[DFT-LDA] Mn2AuZn (space group P4/mmm, #123): magnetic moment per atom = 0.0 μ_B/atom
[MACE-MPA-0 (machine-learned potential)] Lu2GaScSe6 (space group P-6m2) (remark: without LO-TO splitting): highest-frequency Γ mode without LO–TO splitting = 269 1/cm
[DFT (PBEsol)] MgCdHF3 (space group Cmcm, #63), pressurized to 12 GPa: lattice parameter along the a axis = 6.715 angstrom, b lattice parameter = 6.132 angstrom, length of lattice vector c = 6.409 angstrom, calculated density = 4.901 g/cm3, nearest-neighbor distance averaged over all atoms = 1.836 angstrom, shortest H nearest-neighbour distance = 1.706 angstrom
[DFT (PBE)] AgSn3 (space group P-6m2, #187): single-crystal elastic constant C13 = 39.65 GPa, single-crystal elastic constant C33 = 84.58 GPa, single-crystal elastic constant C44 = 8.13 GPa, ħω_p (directional average) = 7.392 eV, basal-plane Drude plasma energy ħω_p = 7.981 eV, unscreened plasma frequency along c = 6.045 eV
[PET-OMat-S (machine-learned potential)] Pb2HgI6 (space group P3m1, #156) (remark: doubtful: it includes the strain energy of another functional's geometry): E_form = -0.6 eV atom⁻¹
[DFT (PBE)] Ge2Sb2Te5 (space group P-1, #2), P-1-type order, 50% pairs of dissimilar atoms (remark: doubtful: it includes the strain energy of another functional's geometry): total energy with respect to the Cm-ordered phase = -3.793 meV/atom
[SevenNet-0 (machine-learned potential)] TiGe (space group I-4m2): V/N = 17 Å^3/atom
[DFT (PBE)] Sc2CoSiN4 (space group P-6m2, #187): V/N = 12 Å^3/atom
[HSE06@PBE] WZ InP, -0.8% [1-100] uniaxial strain: computed E_gap = 1.4 eV [experiment: InP (P63mc): band gap 1.42 eV (nanostructure, 300 K, photoluminescence)]
[SCAN] NbGe2Sb (space group R3m) (remark: doubtful: it includes the strain energy of another functional's geometry): E_form = 0.1 eV atom⁻¹
[RPBE+U] Nb2ZrTiO8 (space group Pmm2): magnetic moment per atom = 0.1 μ_B/atom
[SevenNet-l3i5 (machine-learned potential)] Ge4SSe3 (space group Imma): V/N = 23 Å^3/atom